- MoNi7 intermetallic in #187: PET-OMat-S (machine-learned potential) lowest optical phonon frequency at Γ (imaginary shown as negative) 124.7 cm^-1
- scandium platinum germanide ScPt3Ge in #99, cell parameters taken from YPt3Ge: DFT (PBEsol) N(E) within ~0.2 eV of E_F 0.385 states/eV per atom, VRH Young's modulus 97.36 GPa, elastic stiffness coefficient c11 189.1 GPa, elastic stiffness coefficient c12 86.64 GPa, elastic stiffness coefficient c13 93.13 GPa, elastic stiffness coefficient c33 229.2 GPa
- BiSbSe2Te in P3m1, on the lattice of InSbSe2Te: vdW-DF3-opt2 calculated lowest direct band-gap energy E_dir 0.420 eV; vs expt.: unstrained BiSbSe2Te (tetradymite solid solution, R-3m): band gap = 0.3 eV (77 K, scanning tunneling spectroscopy)
- NiCu4Al2 intermetallic in #166, +2.4% [11-20] uniaxial strain, lateral dimensions fixed: r2SCAN meta-GGA average nearest-neighbor distance ⟨d_NN⟩ 2.501 Å, shortest Al nearest-neighbour distance 2.471 Å, longest center-to-vertex distance in the Al coordination polyhedron 2.712 Å
- orthorhombic inverse perovskite Sr3SiO, +2.4% (001) biaxial strain: r2SCAN meta-GGA volume 26.6 Å3/atom; vs expt.: unstrained Sr3SiO (Pnma): volume = 25.54 Å³/atom (diffraction)
- Ta2VCo3 intermetallic in #194: MACE-MPA-0 (machine-learned potential) elastic stiffness coefficient c44 58.71 GPa, Poisson's ratio (Voigt–Reuss–Hill average) 0.332, polycrystalline longitudinal elastic wave velocity v_l 5.103 km/s, isotropic aggregate V_S 2.557 km/s, elastic Debye temperature θ_D 361.2 K
- yttrium titanium oxide Y3TiO6 in #146: HSE06 hybrid DFT calculated band gap 2.51 eV
- Mg2Pb2SSe3 in #99, (110) plane strained biaxially by +3%, remaining dimensions unchanged: r2SCAN meta-GGA orientationally averaged effective hole mass (harmonic average) 0.286 m_0, E(ε) − E(0) 14.40 meV per atom, mean biaxial stress (tension positive) 2.705 GPa
- titanium molybdenum carbide Ti2Mo2C3 in #166: PET-OMat-S (machine-learned potential) volume 11.5 Å3/atom
- tarbuttite (HZn2PO5): DFT (PBEsol) average electron effective mass 0.41 m_0
- MgHgTe2 in Pmn21, +1.5% uniaxial strain along [010]: r2SCAN meta-GGA volume 34.8 Å3/atom
- InBNSb in #156: DFT-LDA N(E) within ~0.4 eV of E_F 0.166 states/eV per atom
- Pd7In intermetallic in #139, -4.5% [001] uniaxial strain, lateral dimensions fixed: MACE-MPA-0 (machine-learned potential) E(ε) − E(0) 18.44 meV per atom, uniaxial stress (+ tensile, − compressive) -8.607 GPa
- TiNbMoCu intermetallic in #47, +1.5% (001) biaxial strain: r2SCAN meta-GGA longest center-to-vertex distance in the Ti coordination polyhedron 3.282 Å, out-of-plane strain ε_⊥ for the (001) orientation -1.384 %
- Hf3ZrRu4 intermetallic in #47: HISS N(E) within ~0.4 eV of E_F 0.128 states/eV per atom
- HfSSe in #186: SevenNet-l3i5 (machine-learned potential) (remark: doubtful: it includes the strain energy of another functional's geometry) ΔH_f -1.31 eV atom⁻¹
- C5H11NO2 in #14, under 4 GPa pressure: r2SCAN+D3(BJ)-ATM calculated band gap 6.31 eV
- Hf2ZrCo3 in P4/mmm: DFT (PBEsol) ΔH_f -0.38 eV atom⁻¹
- C6H4Br2O2Se in #7, under 1.5 GPa pressure: r2SCAN+D3(BJ) a 3.827 Å, cell length b 10.82 Å, cell parameter along the c axis 9.535 Å, ρ 3.060 g/cm3, average nearest-neighbor distance ⟨d_NN⟩ 1.349 Å, shortest O nearest-neighbour distance 1.351 Å; vs expt.: C6H4Br2O2Se (Pc): a = 4.015, b = 11.236 Å (120 K, X-ray diffraction, on the paper's own axes)
- molybdenum disulfide in #187, -1.5% (0001) biaxial strain: rev-vdW-DF2 calculated band gap 1.00 eV
- molybdenum tungsten sulfide MoW3S8 in #44, -0.5% strain applied along the [100] axis: PET-OMat-S+D3(BJ) (machine-learned potential) volume 17.5 Å3/atom
- CrLaCl2F4 in #139, FM ordering: PBE0 calculated band gap 4.88 eV
- BaIrRh2In4 intermetallic in #166: optB88-vdW (remark: doubtful: it includes the strain energy of another functional's geometry) ΔH_f -0.25 eV atom⁻¹
- Zr2IrRu3 intermetallic in #166, +0.75% (0001) biaxial strain: HSE06 hybrid DFT calculated band gap 0.00 eV
- CrPt6Bi intermetallic in #123: DFT-LDA net spin moment 0.42 μB per atom
- Y4P3Bi in #221: r2SCAN meta-GGA ΔH_f -1.57 eV atom⁻¹
- MnPt2Al intermetallic in #65: rVV10 (remark: not the ground state) N(E) within ~0.2 eV of E_F 0.434 states/eV per atom, avg. Fermi velocity v_F 4.520 10⁵ m/s, electron spin polarization in an energy window around E_F -11.19 %, largest atomic spin magnetic moment 3.764 Bohr magnetons, m_L (most magnetic element) 0.057 Bohr magnetons
- VTi2S2Se4 in #156: mBEEF N(E) within ~0.2 eV of E_F 0.122 states/eV per atom, electron spin polarization in an energy window around E_F 59.40 %, largest atomic spin magnetic moment 1.353 Bohr magnetons
- titanium tantalum carbide Ti2TaC in #194, under 20 GPa pressure: PBEsol+DMFT maximum dynamically screened moment of a d shell in the paramagnetic state 0.101 Bohr magnetons, maximum short-time (τ = 0) d-shell moment 1.551 Bohr magnetons, mass enhancement factor 1.069
- Zn3P2O8 in #2, -0.75% strain applied along the [010] axis: r2SCAN meta-GGA orientationally averaged effective hole mass (harmonic average) 1.714 m_0, E(ε) − E(0) 0.151 meV per atom, uniaxial stress (+ tensile, − compressive) -0.567 GPa
- Pb2SnCd3As3Sb3 in #8: r2SCAN meta-GGA N(E) within ~0.4 eV of E_F 0.137 states/eV per atom, G_Hill 16.50 GPa, VRH Young's modulus 43.77 GPa, Poisson's ratio (Voigt–Reuss–Hill average) 0.327, polycrystalline longitudinal elastic wave velocity v_l 3.212 km/s, isotropic aggregate V_S 1.630 km/s
- Ag2ZnSiS2Te2 in Cm: DFT (PBEsol) average electron effective mass 0.13 m_0